Simulation summary

formula & symmetry & measured & theory & electronic permittivity by r2SCAN \\
\hline
monoclinic Li3Cs4F7 & C2, no. 5 & - & r²SCAN & 2.14 \\
monoclinic ScY2O3Br3 & C2/m, no. 12 & - & r²SCAN & 3.89 \\
rhombohedral cesium germanium iodide & R3m, no. 160 & - & r²SCAN & 6.82 \\
rhombohedral Ta2Ba3O8 & R-3m, no. 166 & - & r²SCAN & 3.46 \\
monoclinic ThCdK2O4 & P2/m, no. 10 & - & r²SCAN & 3.55 \\
tetragonal BeZnLi4O4 & I-42m, no. 121 & - & r²SCAN & 3.10 \\
cubic cesium lithium molybdate & F-43m, no. 216 & electronic permittivity = 2.47 (from refractive indices by prism coupling, on a single crystal) & r²SCAN & 2.46 \\
orthorhombic Be9Te6Se2Br2 & Pmm2, no. 25 & - & r²SCAN & 5.79 \\